When Al5 As8 Ga3 [P3m1, #156] is calculated with DFT-PBE, the cell volume per atom is 23.7 Å^3/atom.
When monoclinic lithium zirconate [C2/c, #15] (ε_biax = -1% in the (001) plane) is calculated with rigid-ion Morse (force field), the cell volume per atom is 10.0 Å^3/atom.
When Al1 Re2 [I4/mmm, #139] is calculated with PET-OMat-S (machine-learned potential), the cell volume per atom is 14.5 Å^3/atom.
When CaSnO3 [Amm2] is calculated with rigid-ion Morse (force field), the cell volume per atom is 13.0 Å^3/atom. In experiments on CaSnO3 (Pm-3m), the volume is 10.97 Å³/atom (diffraction).
We ran DFT-r2SCAN on K2TaSbO6 [P4/mmm] and found that its cell volume per atom is 12.6 Å^3/atom.
We ran DFT-PBEsol on C2 N5 Ti6 V1 [R3m, #160] (ε_biax = +1% in the (0001) plane) and found that its cell volume per atom is 9.5 Å^3/atom.
When O10 Ta3 V1 [Pm, #6] (ε_biax = +0.8% in the (001) plane) is calculated with PET-OMat-S+D3(BJ) (machine-learned potential), the cell volume per atom is 13.7 Å^3/atom.
We ran DFT-PBEsol on CdPbS2 [P3m1] and found that its cell volume per atom is 29.1 Å^3/atom.
We ran DFT-PBEsol on NbMo [Cmmm] (+1.5% biaxial strain in the (100) plane) and found that its cell volume per atom is 16.6 Å^3/atom.
We ran SevenNet-l3i5+D3(BJ) (machine-learned potential) on Mo1 S2 Se2 W1 [P3m1, #156] and found that its cell volume per atom is 18.5 Å^3/atom.
When YInB2N4 [Cm] is calculated with DFT-PBE, the cell volume per atom is 12.8 Å^3/atom.
When La1 Ni1 O3 [Pm-3m, #221] is calculated with DFT-r2SCAN, the cell volume per atom is 11.0 Å^3/atom. In experiments on La1 Ni1 O3 (R-3c), the volume is 11.25 Å³/atom (diffraction).